BiCoO2S [Pmm2] | rev-vdW-DF2 | longest distance from Bi to its first shell of neighbours 2.904 Å
FePdCo2 [I4/mmm], -1.2% biaxial strain in the (001) plane | WC | density of states within about 0.2 eV of the Fermi level 0.995 states/eV per atom | mean Fermi velocity 3.111 10⁵ m/s | spin polarisation near the Fermi level -70.28 % | largest spin moment on one atom 2.790 μB
In2PAs [P3m1] | PET-OMat-S (machine-learned potential) | shear modulus (Hill average) 27.57 GPa | Young's modulus (Hill average) 70.25 GPa | elastic constant C11 90.63 GPa | elastic constant C12 37.58 GPa | elastic constant C13 25.50 GPa | elastic constant C33 107.5 GPa
SnSi3C2Ge2 [Cm], -0.5% biaxial strain in the (010) plane | GGA-PBE | longest distance from Ge to its first shell of neighbours 3.062 Å | strain normal to the (010) plane 0.157 %
MgPbZn2Te4 [P-4m2] | GGA-PBE | volume 35 Å³ per atom
LaFe3B4O12 [R32], +1.5% biaxial strain in the (0001) plane | HSE06 hybrid DFT (remark: not the ground state) | largest spin moment on one atom 4.285 μB
NaAuC2N2 [R-3], at 7.5 GPa | r2SCAN+rVV10 | calculated smallest direct gap 0.455 eV
In4AlSb5 [R3m] | GGA-PBEsol | volume 34 Å³ per atom
rutile-type vanadium(II) fluoride | RPBE | volume 13 Å³ per atom [experimental value: volume = 12.44 Å³/atom (diffraction)]
AgBr [F-43m], +0.5% biaxial strain in the (001) plane | GFN1-xTB (tight binding) | hole mass (harmonic mean over directions) 1.142 m_e | energy relative to the unstrained cell 0.087 meV/atom | mean in-plane stress, positive in tension 0.083 GPa [experimental value: unstrained AgBr (Fm-3m): hole mass = 0.79 m_e (single crystal, polaron mass; one of two values from band anisotropy, cyclotron resonance)]
ScZr2TaO8 [I-4] | HSE06 hybrid DFT | calculated smallest direct gap 5.407 eV
silica [Cc] | r2SCAN meta-GGA (remark: doubtful) | hole mass (harmonic mean over directions) 2.336 m_e
WMoN2 [P-3m1], +3% biaxial strain in the (0001) plane | PET-OMat-S (machine-learned potential) | volume 11 Å³ per atom
SnGeO4 [Cmmm], +2% biaxial strain in the (001) plane | HSE06@PBE | calculated band gap 2.2 eV
simple cubic bismuth | rSCAN | density of states within about 0.2 eV of the Fermi level 0.521 states/eV per atom | mean Fermi velocity 17.62 10⁵ m/s
antimony selenide, freestanding sheet | HSE06 hybrid DFT | electron affinity 4.7 eV